DFT results

compound, space group, system, functional, remark, result, observed
Ba₃Cu₄Si₂, Cmmm, (131) slab, r²SCAN, -, workfunction 2.71 eV, -
Mn5Ge2, Ibam, -, r²SCAN, -, bulk modulus 30 GPa, -
GdLiMgN₂, P2/m, -, r²SCAN, -, atomic volume 12.4 Å³ per atom, -
LuOI, P4/nmm, -, r²SCAN, -, crystallographic density Dx 7.46 g/cm3; energy relative to the most stable decomposition products 8 meV/atom; cohesive energy Ec 5.72 eV/atom, -
CaInMgSbSi, P3m1, -, r2SCANh, -, magnetic moment per atom 0.00 μ_B/atom, -
CsS₈Tb₅, C2/m, -, "the study of doping limits (r2SCAN+rVV10, against HSE06's band edges)", -, "E_CBM − E_pin for n-type doping -0.55 eV; Fermi-level limit for hole doping, measured upward from the top of the valence band 0.50 eV; lower of the n-type and p-type doping limits -0.55 eV", -
IrS₃Sb, Pnma, -, HSE, -, calculated electronic band gap 1.11 eV, -
ilmenite-type TiSnO3, R-3, -, HSE06+D3, -, calculated direct band gap 2.21 eV; calculated band gap in the presence of spin-orbit coupling 1.71 eV; crystallographic density Dx 4.88 g/cm3; energy relative to the most stable decomposition products 44 meV/atom, "band gap 1.82 eV (powder, diffuse reflectance)"
KS₅Se₄, P1̄, -, r2SCAN+rVV10, -, crystallographic density Dx 2.95 g/cm3; cohesive energy Ec 2.90 eV/atom, -
As₂S₃ (arsenic(III) sulfide), I2₁3, -, HSE, -, calculated direct band gap 3.23 eV, "As2S3 (phase not stated): smallest direct gap 2.8 eV (single crystal, absorption)"
BFeNi₂, Pnma, -, r²SCAN, -, bulk modulus 225 GPa, -
CaMgO₆Pb₂, R3, neutral missing Pb atom, r²SCAN, -, total magnetic moment difference (cell with one vacancy minus perfect cell) 0.00 μB, -
Ni2GeSi, Pmn21, "(011) surface, no spin", r²SCAN, -, surface formation energy 1.71 J/m2, -
Ce₂I₂Te, R3̄m, -, r2SCAN+rVV10, the magnetic order is undecided, max. atomic moment 1.14 μB; magnetic polarization J 0.15 T; absolute value of the spin polarization at EF 55 %; magnetic energy difference ΔE = E_other − EFM (lowest-energy other order) 0.0 meV per magnetic atom, -
InMnPd₂, Fm3̄m, (110) slab, RPBE, -, ΔE_O (RPBE) 0.50 eV; *CO adsorption energy ΔE from RPBE -0.69 eV; ΔE_O* − ΔE_CO* from RPBE 1.19 eV, -
CoSiN2, I-42d, -, r2SCAN+rVV10, -, atomic volume 10.0 Å³ per atom, -
AlCuMg₃Te₅, P3m1, nonmagnetic calculation, r2SCAN+rVV10, -, crystallographic density Dx 4.95 g/cm3; cohesive energy Ec 3.30 eV/atom, -
As₄S₂Se, Pnma, -, r2SCAN+rVV10, -, elastic shear modulus 6 GPa; Young's modulus 16 GPa, -
monoclinic cerium disulfide, -, -, r²SCAN, the magnetic order is undecided, magnetic moment per atom 0.33 μ_B/atom, -
ordered Sn₀.₅Ge₀.₅Se₂, I4̄, -, HSE, -, calculated direct band gap 2.23 eV; calculated band gap in the presence of spin-orbit coupling 2.14 eV, -
AlGeTe, P-3m1, -, r²SCAN, -, high-frequency dielectric constant ε∞ (r2SCAN) 8.84, -
NiPd₂Sr₅Zn₂, Cmcm, "(010) slab, nonmagnetic calculation", r²SCAN, -, surface formation energy 0.36 J/m2, -
normal spinel Mg2SnO4, Fd-3m, -, G0W0@r2SCAN (with r2SCAN's spin-orbit coupling added), -, calculated G0W0+SOC direct band gap 4.76 eV; lowest direct bandgap relative to the fundamental bandgap (one-shot GW with spin-orbit interaction) 0.00 eV, -
Al₃S₆Y, R3, -, r2SCANh, -, formation enthalpy -1.46 eV/atom, -